| formula | symmetry | system | method | remark | result | experimental value |
|---|---|---|---|---|---|---|
| CdI2-type MgBr2 | P-3m1 | neutral Li interstitial, under -0.5% of biaxial strain in the (0001) plane, 27-atom cell, Br-rich | PBEsol+D3 | doubtful: it includes the strain energy of another functional's geometry | energy of formation 1.22 eV | - |
| SnGeSe4 | P2/m | As substituting for Se (next to 2 Ge and 1 Sn), 1 in 16 | r²SCAN+D3(BJ) | - | a-axis lattice constant 6.056 Å; b 4.038 Å; unit cell dimension c 6.295 Å; mean dopant-site bond length (CN = 3) 2.581 Å; lattice volume change on a per-atom basis 4.412 % | - |
| TiMn2B6 | R-3m | - | LDA | - | total magnetic moment per atom 0.37 μ_B/atom | - |
| Gd3Sc4InO12 | P3m1 | - | B3LYP | - | highest spin magnetic moment among all atomic sites 6.805 Bohr magnetons | - |
| Ge3Si3N8 | Pm | - | PBE | - | calculated maximum gap around the Fermi energy 3.087 eV; calculated ε(lowest unoccupied) − ε(highest occupied) 3.087 eV | - |
| ScInGa2O6 | R3 | Pb incorporated on the In sublattice, 1/4 substitution | vdW-DF2 | doubtful: it includes the strain energy of another functional's geometry | substitution energy 2.20 eV | - |
| NiCu2(010) surface | Immm | 7.0 Å thick layer | r²SCAN | - | work function Φ 4.74 eV | - |
| fluorite-type titanium hydride(111) surface | - | 12.8 Å thick layer | PBEsol | doubtful: it includes the strain energy of another functional's geometry | γ_surf 1.61 J m-2 | - |
| Sc2SnO5 | - | slab cut parallel to the (001) plane, thickness: approx. 10 Å, indexing: ordered cell, substitution: S for outermost O | PBEsol | - | average nearest-neighbor distance ⟨dNN⟩ 2.146 Å; thickness d from the bottommost to the topmost atom 11.95 Å; first-neighbor distance from a substitutional site to the film's host atoms 2.330 Å | - |
| GeFe2O4 | Fd-3m | - | PW91 | - | N(E) within ~0.4 eV of EF 0.462 states/eV per atom; spin polarization P close to the Fermi level -99.11 %; highest spin magnetic moment among all atomic sites 3.569 Bohr magnetons | ordered moment 3 μB (for Fe, give or take 0.1, in a non-coplanar order with six propagation vectors, by neutron diffraction, on a single crystal) |
| CaTlScN2 | R3m | (11-20) surface, 3.4 Å film | PBE | - | ionization potential (IP) 3.00 eV | - |
| boron arsenide | I-4m2 | neutral B vacancy, in-plane strain: -0.8% biaxial, plane: (001), cell size: 32 atoms, μ_B at the B-rich limit | PBE | - | energy of formation 2.40 eV | - |
| iron(111) surface | Fm-3m | 11.8 Å thick layer | LDA | doubtful | γ_surf 3.47 J m-2 | Fe (δ, Im-3m): mean surface energy 2.08 J/m² (at the melting point) |
| HfZr2SiO8 | I-4 | neutral O vacancy (4-fold site), 24-atom supercell, elemental reference states | SevenNet-l3i5 (machine-learned potential) | - | energy of formation 5.76 eV | - |
| LaYTa2O8 | C2 | neutral O vacancy (site 1 of 4), 24-atom cell, from the pure elements | MACE-MPA-0 (machine-learned potential) | - | energy of formation 6.29 eV | - |
| hafnium oxide(100) surface | P4_2/nmc | 3.6 Å thick layer | PBE | - | γ_surf 0.87 J m-2 | - |
| Ba2TiNbO6 | Fm-3m | - | MACE-MPA-0 (machine-learned potential) | - | isotropic shear modulus μ (Hill approximation) 87.38 GPa; VRH-averaged elastic modulus E 220.9 GPa; highest zone-center phonon frequency of the computed cell 607.6 cm-1; Hill-averaged Poisson ratio 0.264; polycrystalline longitudinal elastic wave velocity vl 6.656 km/s; vt (polycrystal) 3.767 km/s | - |
| BiInSe3 | R3m | freestanding sheet, layer count 1 | r²SCAN+D4 | doubtful: it includes the strain energy of another functional's geometry | ΔHf -0.51 eV/atom | - |
| TiS | - | (11-20) film, about 8 Å thick, with O for the outermost S | LDA | - | work function Φ 3.34 eV | - |
| silver(110) surface | - | 8.6 Å thick layer | rev-vdW-DF2 | doubtful: it includes the strain energy of another functional's geometry | γ_surf 1.19 J m-2 | Ag (Fm-3m): mean surface energy 1.13 J/m² (solid-vapor) |
| rhombohedral bismuth(10-11) surface | - | 11.3 Å thick layer | PBEsol | - | calculated band gap 0.00 eV | bulk Bi (R-3m): smallest direct gap 0.01 eV (0 K, L-point gap of a semimetal, indirect band overlap) |
| HfWO4 | Cmmm | (010) surface, 3.5 Å film | PBEsol | - | work function Φ 4.78 eV | - |
| LaAgF4 | R-3m | neutral Ag vacancy, 24 atoms per supercell | PBEsol | - | mean outward displacement of first-shell atoms from the defect site 0.280 Å; largest host-atom relaxation distance 0.433 Å | - |
| VNiSi | F-43m | (110) surface, 5.8 Å film | PBE | - | work function Φ 4.57 eV | - |